First-principles data

DFT-PBE run on AlZn (Pmma) (remark: without LO-TO splitting) finished: highest-frequency Γ mode without LO–TO splitting = 260 cm^-1
DFT-PBEsol run on V₂SeP (P6̄m2) finished: formation energy per atom = -0.77 eV atom⁻¹
DFT-r2SCAN run on α-Co (remark: without LO-TO splitting) finished: highest-frequency Γ mode without LO–TO splitting = 118 cm^-1
DFT-PBEsol run on Co₂Fe (C2/m), +3% biaxial strain in the (001) plane finished: maximum first-shell Fe–neighbour separation r_max = 2.554 angstrom, lattice strain Δd/d0 of the (001) planes = -3.777 %
DFT-PBEsol run on Pb₂RbPBr₂ (P6̄m2), +2% biaxial strain in the (0001) plane finished: total energy per atom referenced to zero strain = 3.660 meV per atom, avg. in-plane stress (+ = tension) = 0.948 GPa
DFT (LDA) run on ReWS₂Se₂ (Pm) finished: density of electronic states g(E) within roughly 0.4 eV on either side of the Fermi level = 0.392 states/eV per atom
DFT (LDA) run on AlNi (Pnma) finished: formation energy per atom = -0.61 eV atom⁻¹; vs experiment: AlNi (Pm-3m): formation enthalpy = -133 kJ/mol (give or take 0.018, at room temperature, by solution calorimetry)
DFT-PBEsol run on Ir₂Sr₃O₇ (C2/m) finished: a = 5.473 angstrom, lattice constant c = 10.58 angstrom, density = 7.981 g/cm3, mean distance to the closest neighbouring atom = 2.110 angstrom, angle β between the conventional lattice vectors a and c = 104.5 deg